Computed values

Compound; Space group; Case; Functional; Remark; Result; measured
monoclinic HgZn2S3; Cm; -; GAM; -; volume 23 Å³/atom; -
tetragonal Ag3NiAl4; P4/mmm; -; MACE-MPA-0 (machine-learned potential); -; "shear modulus (Hill average) 23.10 GPa; Young's modulus (Hill average) 63.80 GPa; elastic constant C11 125.7 GPa; elastic constant C12 73.37 GPa; elastic constant C13 76.48 GPa; elastic constant C33 103.8 GPa"; -
VAg; Pmma; -; DFT-PBEsol; -; bulk modulus 162 GPa; -
monoclinic Ga5AsSb4; Cm; -; DFT-PBEsol; -; bulk modulus 54 GPa; -
hexagonal yttrium fluoroselenide; P6_3mc; -; DFT-PBEsol; -; static permittivity 13; -
tetragonal RbCaAs; P4/nmm; -; PET-OMat-S+D3(BJ) (machine-learned potential); -; volume 34 Å³/atom; -
hexagonal MoAl3; P6_3/mmc; -; vdW-DF3-opt2; -; calculated band gap 0.0 eV; MoAl3 (phase not stated): band gap 0 eV (metallic, no gap)
cinnabar cadmium telluride; P3_121; -; DFT-r2SCAN; -; volume 31 Å³/atom; CdTe (F-43m): volume 34.01 Å³/atom (diffraction)
tetragonal W2IrPt; P4/mmm; -; DFT-r2SCAN; -; energy of formation -0.2 eV/atom; -
monoclinic InAl5GaP4Sb3; Cm; -; DFT-PBEsol; -; volume 24 Å³/atom; -
cubic CoRu7; Fm-3m; -; DFT-PBEsol; -; bulk modulus 333 GPa; -
Pd2Cu2InSn; I4mm; +1.6% biaxial strain in the (110) plane; DFT-PBEsol; without LO-TO splitting; top optical phonon 207 cm-1; -